* hexagonal ordered Ta0.5Nb0.5N in P-6: PW91 energy of formation -1.45 eV/atom
* monoclinic InGaO3 in C2/m, +1.5% biaxial strain in the (001) plane: PET-OMat-S+D3(BJ) (machine-learned potential) volume 12.9 Å³/atom; vs experiment: unstrained InGaO3 (P63/mmc): volume = 11.42 Å³/atom (diffraction)
* cubic Co3Fe in Pm-3m: GGA-PBEsol volume 10.6 Å³/atom
* cubic CsKMnH6 in F-43m: PET-OMat-S+D3(BJ) (machine-learned potential) volume 17.5 Å³/atom
* SnGeS2 in Pmn21: LDA calculated band gap 0.68 eV
* monoclinic Pt2Ni2GeSi3 in Pm: SCAN density of states within about 0.2 eV of the Fermi level 0.247 states/eV per atom
* monoclinic GeSi2N4 in P21/m, P = 5 GPa: GGA-PBEsol volume 10.8 Å³/atom
* brookite TiO2 in Pbca, -1.5% biaxial strain in the (100) plane: rigid-ion Morse (force field) lowest optical phonon at the zone centre (negative if imaginary) 152.6 cm⁻¹
* rhombohedral ordered Zr0.5Ti0.5N in R-3m: GGA-PBE energy of formation -1.70 eV/atom
* CoFe in Pm-3m: r²SCAN volume 11.4 Å³/atom; vs experiment: volume = 11.66 Å³/atom (diffraction)
* tetragonal Sc6AlB2Sb in P4/mmm: PET-OMAD-S (machine-learned potential) bulk modulus 82 GPa
* orthorhombic In2Ga2P3Sb in Amm2: LDA (remark: doubtful: it includes the strain energy of another functional's geometry) energy of formation -0.17 eV/atom